compound; symmetry; experiment; method; remark; static permittivity
B₂Ni₃O₆; Pnnm; -; PBEsol; -; 10.8
hexagonal InO₃Y; P6₃cm; static permittivity = 10 (hexagonal, 298 K, impedance analysis); revPBE+D3; -; 13.7
KI; Fm-3m; static permittivity = 5.09 (rock salt); HSEsol; -; 5.2
spinel CoCr2O4; Fd-3m; -; r²SCAN+D3, with HSE06's ε∞; D3 may have made this false; 10.4
X2-O₅SiY₂; C2/c; static permittivity = 11.47 (greatest principal value, infrared generalized ellipsometry); RPBE; -; 12.9
wurtzite OZn; -; static permittivity = 8.8 (298 K); revPBE; -; 11.1
Ag₆Mo₁₀O₃₃ (silver molybdenum oxide); P1̄; static permittivity = 14 (ceramic, microwave frequency, sintered at 500 °C); PBE0; it relaxed far from the starting structure; 14.0
CaTa4O11; P6322; static permittivity = 30 (in the basal plane, LCR meter); HSEsol; -; 32.4
ilmenite-type NiO₃Ti; -; static permittivity = 18 (ceramic); LDA; -; 29.3
alpha-MoNa₂O₄; -; static permittivity = 4.1 (α, ceramic, at 13.394 GHz, sintered at 660 °C); revPBE+D3; -; 6.1
chalcopyrite As₂SiZn; -; -; revPBE+D3; -; 13.6
Sr₂YTaO₆ (strontium yttrium tantalum oxide); P2₁/c; Sr(Y0.5Ta0.5)O3 (alloy, perovskite): static permittivity = 28 (ceramic, microwave frequency); HSE06+D3; -; 23.8